Simulation summary

We ran r²SCAN+D3(BJ) on the (100) surface of Al2BP3 (space group Imm2) (7.2 Å film) and found that its valence band maximum below the vacuum level is 5.8 eV.
We ran r2SCAN meta-GGA on the (100) surface plane of Cu$_2$InFeSe$_4$ (space group I$\bar{4}$2m, no. 121) (14.1-Å-thick slab) and found that its magnetization M is 0.5 μB/atom.
When the neutral barium vacancy (VBa) (next to 3 Ag) in Ba$_8$AuAg$_3$ (space group R$\bar{3}$m, no. 166) (24-atom supercell) is calculated with r2SCAN meta-GGA, the electronic density of states near the Fermi level (within about 0.4 eV) is 1.087 states/eV per atom.
When LaPt$_2$Ge (space group Pnma, no. 62) is calculated with DFT (PBEsol), the calculated E$_g$ is 0.0 eV.
We ran DFT (PBEsol) on the neutral palladium vacancy (VPd) (4-fold site) in Pd$_3$ZnO$_6$ (space group Cmmm, no. 65) (40-atom supercell) (remark: doubtful: the moment doesn't fit the electron count, so bands are partly filled on this k-mesh) and found that its calculated widest DOS gap near the Fermi level E$_F$ is 0.219 eV and its calculated ε(lowest unoccupied) − ε(highest occupied) is 0.000 eV.
We ran SevenNet-l3i5 (machine-learned potential) on carbon substituting for nitrogen (CN) (site 5 of 6) in Hf$_3$Zr$_2$TaN$_6$ (space group P3m1, no. 156) (1 out of 24) and found that its energy of substitution is 1.2 eV.
We ran DFT (PBEsol) on NaLiInGaS$_4$ (space group I$\bar{4}$, no. 82) and found that its hole effective mass (harmonic mean over directions) is 0.878 m0, its VRH shear modulus G is 13.01 GPa, its E$_{VRH}$ is 35.19 GPa, its single-crystal elastic constant C11 is 56.28 GPa, its single-crystal elastic constant C12 is 28.74 GPa and its single-crystal elastic constant C13 is 36.19 GPa.
When iridium substituting for sulfur (IrS) (site 2 of 3) in titanium trisulfide (space group P2$_1$/m, no. 11) (1 out of 24) is calculated with r²SCAN+D3(BJ)-ATM, the energy of substitution is 2.9 eV.
We ran r2SCAN meta-GGA on MgCd$_3$Ta$_2$Pd$_{18}$ (space group I4mm, no. 107) and found that its electronic density of states near the Fermi level (within about 0.4 eV) is 0.638 states/eV per atom and its energy relative to the composition-weighted average of Mg$_2$TaPd$_9$ and Cd$_2$TaPd$_9$ in their P4/mmm forms is 0.695 meV atom⁻¹.
We ran MS1 on germanium substituting for antimony (GeSb) in Hf$_2$CSb (space group R$\bar{3}$m, no. 166) (1 out of 7) and found that its electronic density of states near the Fermi level (within about 0.4 eV) is 0.533 states/eV per atom.
We ran r2SCAN meta-GGA on Bi substituting for S in chalcopyrite CuInS2 (space group I-42d) (1 in 16) and found that its cell parameter a is 5.558 Å, its lattice constant c is 11.28 Å, its ⟨d$_{NN}$⟩ (dopant site, 4-fold coordination) is 2.709 Å and its volume change per atom is 2.703 %.
When L12-ordered Fe$_3$Pt is calculated with DFT (PBEsol), the electronic density of states near the Fermi level (within about 0.4 eV) is 1.244 states/eV per atom, the spin polarization near the Fermi level is -26.07 % and the maximum local spin moment is 2.621 Bohr magnetons. Experimentally, it has an ordered moment of 2.7 μB (for Fe).
When ErCoC (space group P4$_2$/mmc, no. 131) is calculated with r2SCAN meta-GGA, the magnetization M is 1.3 μB/atom.
We ran HSE12s on the (100) surface plane of trititanium aluminide (space group I4/mmm, no. 139) (7.9-Å-thick slab) and found that its electronic density of states near the Fermi level (within about 0.2 eV) is 0.868 states/eV per atom.
We ran HSE06 hybrid DFT on the (100) surface of Ti5MoCu2 (space group I4/mmm) (4.4 Å film) and found that its work function φ is 4.0 eV.
When tin substituting for tellurium (SnTe) in stannite Cu$_2$ZnSiTe$_4$ (space group I$\bar{4}$2m, no. 121) (1 out of 16) is calculated with r2SCAN meta-GGA, the cell parameter a is 5.963 Å, the lattice constant c is 11.97 Å, the ⟨d$_{NN}$⟩ (dopant site, 4-fold coordination) is 2.597 Å and the volume change per atom is 0.024 %.
We ran r2SCAN meta-GGA on LiSr2CuO4 (space group P4/mmm) and found that its cell parameter a is 5.532 Å and its lattice constant c is 3.424 Å.
We ran OFR2 on tin substituting for bismuth (SnBi) in Sr$_4$PBiO (space group I4mm, no. 107) (1 out of 5) (remark: doubtful: it includes the strain energy of another functional's geometry) and found that its energy of substitution is 1.5 eV.
We ran HSE06 hybrid DFT on I substituting for Cl (site 2 of 3) in TcCl3 (space group R-3m) (1 in 18) and found that its calculated widest DOS gap near the Fermi level E$_F$ is 1.244 eV and its calculated ε(lowest unoccupied) − ε(highest occupied) is 1.244 eV.
We ran HISS on the (110) surface plane of Ti$_2$Ru$_5$Al$_3$ (space group P2/m, no. 10) (11.1-Å-thick slab) (remark: doubtful: it includes the strain energy of another functional's geometry) and found that its surface formation energy is 3.1 J/m².
When Ni$_9$Hf$_7$Ti$_2$ (space group Cm, no. 8) is calculated with MACE-MPA-0 (machine-learned potential), the mean atomic volume is 16 Å³/atom.
We ran DFT-LDA on the neutral nickel vacancy (VNi) in Y$_2$CoNiB$_2$N$_2$ (space group P$\bar{4}$m2, no. 115) (32-atom supercell) and found that its electronic density of states near the Fermi level (within about 0.4 eV) is 0.329 states/eV per atom.
When a neutral aluminum antisite on the arsenic site (AlAs) in InAlAsSb (space group P3m1, no. 156) (36-atom supercell) is calculated with CAM-B3LYP, the maximum local spin moment is 0.163 Bohr magnetons.
We ran DFT (PBEsol) on the (11-20) surface of Fe3Ni5 (space group R3m) (4.9 Å film) and found that its surface formation energy is 2.7 J/m².